With DFT (PBE), we obtain for ruthenium iridium oxide (Ru₂IrO₆) (#136) a rigidity modulus of 100 GPa and a Young's modulus E of 267 GPa. Calculations on calcium gold nitride (Ca₂AuN) (#63) with r2SCAN+rVV10 yield a total magnetic moment per atom of 0.00 μ_B/atom. With HSE06 hybrid DFT, we obtain for Ba₂ZrO₃(TeO₃) (#146) a cell volume per atom of 15.8 Å3/atom. With r2SCAN+rVV10, we obtain for rubidium lithium yttrium antimonide (RbLi₂YSb₂) (#164) an E_form of -0.93 eV atom⁻¹. With spin-polarised G0W0 from HSE06, we obtain for rubidium cobalt oxide (RbCoO₂) (#122) (start: HSE06) an onset of empty d states above E_C in HSE06-based G0W0 of 0.00 eV. Calculations on intermetallic ScRhGa₂ (#63) with r2SCAN meta-GGA yield an E_form of -0.81 eV atom⁻¹. With r2SCAN meta-GGA, we obtain for CmF₄ (#74) a bulk modulus B of 42 GPa. Calculations on cesium yttrium cadmium sulfide (CsYCdS₃) (#160) with r2SCAN meta-GGA yield a cell volume per atom of 27.9 Å3/atom. Calculations on Cs3CoO3(O2) (Imma) with r2SCAN+U yield a cell volume per atom of 26.3 Å3/atom. With r2SCAN meta-GGA, we obtain for KGe (potassium monogermanide) (#15) a cell volume per atom of 32.5 Å3/atom. When KGe (P-43n) is measured, the volume is 32.65 Å³/atom (296 K, diffraction). Calculations on uranium copper germanide (U₃Cu₄Ge₄) (#71) with r2SCAN meta-GGA yield a site magnetic moment (max.) of 2.44 μB, a saturation magnetization of 0.00 T, an absolute DOS spin polarization at E_F of 0.0 % and an energy change from FM to the most stable non-FM ordering of -36 meV per magnetic atom. Measurements on it find a net moment of 0.464 μB/atom (along a, on a single crystal). With r2SCAN meta-GGA, we obtain for Cs2HgZnF6 (R-3m) a high-frequency dielectric constant ε_∞ (r2SCAN) of 2.64.